Cu<sub>2</sub>ZrO<sub>4</sub> in P-1 | DFT (r2SCAN) | cell volume per atom 12.7 A^3/atom
Y<sub>2</sub>ZnNiSe<sub>5</sub> in R3m | r2SCAN+rVV10 | cell volume per atom 24.8 A^3/atom
MgIn<sub>2</sub>SiN<sub>4</sub> in I-4 | DFT (r2SCAN) | cell volume per atom 12.8 A^3/atom
Ga2GeO5 in P21/c, no spin | DFT (r2SCAN) | cell volume per atom 10.6 A^3/atom
BiSc<sub>2</sub>F<sub>3</sub> in P-1 | r2SCAN+rVV10 | cell volume per atom 16.9 A^3/atom
LiSi3N4 in Cm | DFT (r2SCAN) | cell volume per atom 11.3 A^3/atom
CaAg<sub>2</sub>HfO<sub>4</sub> in P2 | DFT (r2SCAN) | cell volume per atom 15.3 A^3/atom
Cu<sub>5</sub>C<sub>2</sub>S in P1 | DFT (r2SCAN) | cell volume per atom 12.9 A^3/atom
VMoO5 in Cc | r2SCAN+U | cell volume per atom 14.2 A^3/atom; vs experiment: VMoO5 (P4/n): volume 13.30 Å³/atom (diffraction)
NaFePd<sub>6</sub> in Fm-3m | DFT (r2SCAN) | cell volume per atom 14.9 A^3/atom
Cu<sub>5</sub>Te<sub>2</sub>F in P-3m1 | r2SCAN+rVV10 | cell volume per atom 17.8 A^3/atom
IrCu2Ag in P4/nmm | DFT (r2SCAN) | cell volume per atom 13.6 A^3/atom
SrNb2 in Pmma | DFT (r2SCAN) | cell volume per atom 29.9 A^3/atom
ScInN2 in P2/m | DFT (r2SCAN) | cell volume per atom 13.9 A^3/atom
NaAgMoO4 in Imma | hybrid DFT (HSE06) | cell volume per atom 14.2 A^3/atom
NdYSc2O6 in P21/m | DFT (r2SCAN) | cell volume per atom 12.6 A^3/atom